First-principles data

crystal & symmetry & case & method & average volume per atom [Å^3/atom] & experiment \\
\hline
MgAl$_{36}$N$_{36}$ & P3m1 & no spin & DFT-r2SCAN & 10.5 & - \\
stishovite (SiO2) & P42/mnm & - & B3LYP & 7.9 & volume = 7.75 Å³/atom (diffraction) \\